DFT results

r2SCAN+rVV10 predicts that elemental antimony [Im-3m] has a cell volume per atom of 26.5 Å³/atom. In the lab, Sb (R-3m) shows a volume of 30.14 Å³/atom (diffraction).
r2SCAN+rVV10 predicts that Ge2SeS [Pmc21] has a cell volume per atom of 22.4 Å³/atom.
DFT (r2SCAN) gives a configurationally random alloy of AlN0.077As0.923 [F-43m] a cell volume per atom of 21.6 Å³/atom.
r2SCAN+U predicts that cubic BaFeO3 [Pm-3m] has a cell volume per atom of 12.4 Å³/atom. Experimentally, BaFeO3 (R3m) has a volume of 13.08 Å³/atom (293 K, diffraction).
DFT (r2SCAN) predicts that a configurationally random alloy of Sc2.25Pt0.75In [Pm-3m] (remark: The cell didn't keep the structure that is given, since its atoms moved up to 2.8 Å from their sites and it was strained by 13%, so its values are those of a distorted form) has a cell volume per atom of 21.8 Å³/atom.
DFT (r2SCAN) predicts that a configurationally random alloy of SrCu0.767Ag0.233SF [P4/nmm] has a cell volume per atom of 17.4 Å³/atom.
DFT (r2SCAN) gives La7GdO12 [I212121] a cell volume per atom of 18.1 Å³/atom.
r2SCAN+U predicts that K2NiF4-type Sr2CrO4 has a cell volume per atom of 13.1 Å³/atom. Experimentally, Sr2CrO4 (Pna21) has a volume of 14.80 Å³/atom (diffraction).
r2SCAN+rVV10 predicts that C10H14CuIS2 [C2/m] has a cell volume per atom of 11.3 Å³/atom.
DFT (r2SCAN) predicts that a configurationally random alloy of Fe0.25Ga0.75N [F-43m] has a cell volume per atom of 11.4 Å³/atom.
DFT (r2SCAN) gives a configurationally random alloy of Mg0.5La0.5CoGe [P4/nmm] a cell volume per atom of 18.4 Å³/atom.
DFT (r2SCAN) gives bismuth orthogermanate [I-43d] a cell volume per atom of 15.4 Å³/atom. Measurements on Bi4Ge3O12 (I-43d) find a volume of 15.22 Å³/atom (diffraction).
DFT (r2SCAN) gives Ta9VO25 [I-4] a cell volume per atom of 13.5 Å³/atom.
DFT (r2SCAN) predicts that a configurationally random alloy of Bi12Ge0.667Sn0.333O20 [I23] has a cell volume per atom of 16.1 Å³/atom.
DFT (r2SCAN) predicts that a configurationally random alloy of Sc0.75Al1.25O3 [R-3c] has a cell volume per atom of 9.7 Å³/atom.
DFT (r2SCAN) gives a configurationally random alloy of Ni3Si0.75Sn0.25 [Pm-3m] a cell volume per atom of 10.9 Å³/atom.
r2SCAN+U gives Sr6YCr(BO3)6 [R-3] a cell volume per atom of 12.3 Å³/atom.
DFT (r2SCAN) gives Mg2GeO4 [Fd-3m] a cell volume per atom of 10.0 Å³/atom. Experiment gives Mg2GeO4 (Fd-3m) a volume of 10.01 Å³/atom (diffraction).
r2SCAN+U predicts that a random alloy of V0.25Cr0.75O2 [Pmma] (remark: The cell didn't keep the structure that is given, since the atoms of one kind of site moved 0.10 Å together, so its values are those of a distorted form) has a cell volume per atom of 9.6 Å³/atom.
r2SCAN+rVV10 gives C12H10O2PbS2 [P21/c] a cell volume per atom of 10.6 Å³/atom.
DFT (r2SCAN) gives a random alloy of TeO1.75S0.25 [P41212] a cell volume per atom of 17.1 Å³/atom.
DFT (r2SCAN) gives a configurationally random alloy of Cu2Zn0.333Mg0.667SiSe4 [Pmn21] a cell volume per atom of 21.7 Å³/atom.
DFT (r2SCAN) gives a random alloy of Mn0.5Ga0.5Ni [Pm-3m] (remark: The cell didn't keep the structure that is given, since it was strained by 7%, so its values are those of a distorted form) a cell volume per atom of 12.1 Å³/atom.
DFT (r2SCAN) gives Sr2Ru3O10 [P-1] a cell volume per atom of 12.3 Å³/atom.